| Formula | Symmetry | Case | Theory | Remark | Result | expt. |
|---|---|---|---|---|---|---|
| TiSiC2 | R3m, rhombohedral | - | PET-OMat-S (machine-learned potential) | - | enthalpy of formation -0.07 eV per atom | - |
| In3P2As | I-4m2, tetragonal | - | r²SCAN | - | conduction-band effective mass 0.05 m_e | - |
| hcp Sc | P63/mmc | - | PBEsol | doubtful | DOS within ~0.2 eV of EF 1.944 states/eV per atom | - |
| HfSiC2 | P-4m2, tetragonal | - | LAK | - | Voigt–Reuss–Hill shear modulus 60.68 GPa; Young's modulus (Voigt–Reuss–Hill average) 162.9 GPa; elastic tensor component C11 327.3 GPa; elastic tensor component C12 58.63 GPa; elastic tensor component C13 119.7 GPa | - |
| B2 ZrRu | Pm-3m, cubic | - | PBE | - | DOS within ~0.2 eV of EF 0.320 states/eV per atom; average band velocity magnitude at EF 6.548 10⁵ m/s | - |
| SrAs2O6 | P-31m | - | PET-OMAD-S (machine-learned potential) | without LO-TO splitting | highest-frequency Γ mode without LO–TO splitting 720 cm⁻¹ | - |
| K3OI | Pm-3m | at 6 GPa | HSE06 | - | computed minimum direct band gap 2.901 eV | - |
| TlBiSe2 | R-3m | - | PET-OMAD-S (machine-learned potential) | - | Voigt–Reuss–Hill shear modulus 19.01 GPa; Young's modulus (Voigt–Reuss–Hill average) 49.12 GPa; elastic tensor component C11 69.63 GPa; elastic tensor component C12 23.19 GPa; elastic tensor component C13 30.70 GPa; elastic tensor component C33 48.67 GPa | - |
| beta-LiAl | Fd-3m | +2% uniaxial strain along [110], other dimensions held | PBEsol | - | dimensionless electron–phonon coupling λel-ph 0.284; electron mean free path λ (300 K) 12.60 nm | - |
| Ba2ClF3 | Pn-3m, cubic | - | LDA | - | conduction-band effective mass 0.48 m_e | - |
| B2 AgCd | - | under 3 GPa | PBE | without LO-TO splitting | highest-frequency Γ mode without LO–TO splitting 146 cm⁻¹ | - |
| InI | P63/mmc | - | PBEsol | - | density ρ 5.087 g/cm^3; mean nearest-neighbour distance 3.415 Å; unit-cell edge length a 4.632 Å; cell length c 8.493 Å; ⟨dNN⟩ (In site, 6-fold coordination) 3.415 Å | InI (phase not stated): density 5.32 g/cm³ (orthorhombic) |
| LaIrSi3 | I4mm, tetragonal | - | PW91 | doubtful: it includes the strain energy of another functional's geometry | enthalpy of formation -0.82 eV per atom | - |
| GaAl2As3 | I-4m2, tetragonal | - | PBE+D3(BJ) | - | computed minimum direct band gap 1.293 eV | - |
| 3C-silicon carbide | F-43m, cubic | under 9 GPa | PBEsol | - | computed minimum direct band gap 4.481 eV | SiC (3C, F-43m) at ambient pressure: smallest direct gap 6.0 eV (298 K) |
| titanium diantimonide | I4/mcm, tetragonal | +0.5% equibiaxial strain in (001) | PBEsol | - | volume 21.1 Å^3/atom | unstrained TiSb2 (I4/mcm): volume 21.51 Å³/atom (293 K, diffraction) |